DFT results

Ta5NbN6 [Cm, #8], neutral vacant Ta site (Va_Ta) (site 2 of 4), 24-atom cell / DFT-PBE / DOS near EF (about ±0.4 eV): 0.249 states/eV per atom
WMo2 [P-3m1, #164], substitutional Cr on the W site (Cr_W), 1 in 9 / DFT-r2SCAN / DOS near EF (about ±0.4 eV): 0.577 states/eV per atom
TaSiC2 [P6_3mc, #186], neutral vacant C site (Va_C) (next to 1 Si and 3 Ta), 32-atom cell / DFT (LDA) / DOS near EF (about ±0.4 eV): 0.350 states/eV per atom
Y3Sc3FeSbP [Pm, #6] / AM05 / DOS near EF (about ±0.4 eV): 1.010 states/eV per atom
NbMoN2 [P-6m2], Mn substituting for Mo, 1 in 9 / DFT-PBEsol / DOS near EF (about ±0.4 eV): 0.376 states/eV per atom / spin polarization around the Fermi energy: 2.50 % / net spin magnetization integrated over the cell: 3.623 μ_B / max. atomic spin moment ms: 3.457 μ_B
Hf5ZrN6 [P2/m, #10], neutral O interstitial (O_i), 24-atom cell / DFT-PBEsol / DOS near EF (about ±0.4 eV): 0.263 states/eV per atom
HfTaCN [P1, #1], substitutional Mo on the Hf site (Mo_Hf) (site 2 of 3), 1 in 6 / DFT-PBE / DOS near EF (about ±0.4 eV): 0.308 states/eV per atom
CsCl-type ZrRu, neutral H interstitial (H_i), 32-atom cell / DFT-PBE / DOS near EF (about ±0.4 eV): 0.391 states/eV per atom
W / DFT-PBE / DOS near EF (about ±0.4 eV): 0.484 states/eV per atom / ħω_p (directional average): 7.423 eV / direction-averaged resistivity scaling figure of merit (ρ0λ): 8.563 10⁻¹⁶ Ω m²; vs measured: plasma energy = 7 eV (infrared surface-wave interferometry); W (Im-3m): product of resistivity and mean free path = 10.1 10⁻¹⁶ Ω m² (film, by Fuchs' model, Fuchs-Sondheimer fit of resistivity against thickness)
WVS2Se2 [P3m1] / rev-vdW-DF2 / DOS near EF (about ±0.4 eV): 0.326 states/eV per atom / spin polarization around the Fermi energy: -16.09 % / max. atomic spin moment ms: 0.717 μ_B
Os [P63/mmc], neutral Os vacancy, 36-atom cell / DFT-PBE / DOS near EF (about ±0.4 eV): 0.664 states/eV per atom
FeCo2B [Pnma], Mn substituting for Fe, 25% Mn / WC / DOS near EF (about ±0.4 eV): 0.942 states/eV per atom / spin polarization around the Fermi energy: -40.93 % / net spin magnetization integrated over the cell: 18.12 μ_B / max. atomic spin moment ms: 2.578 μ_B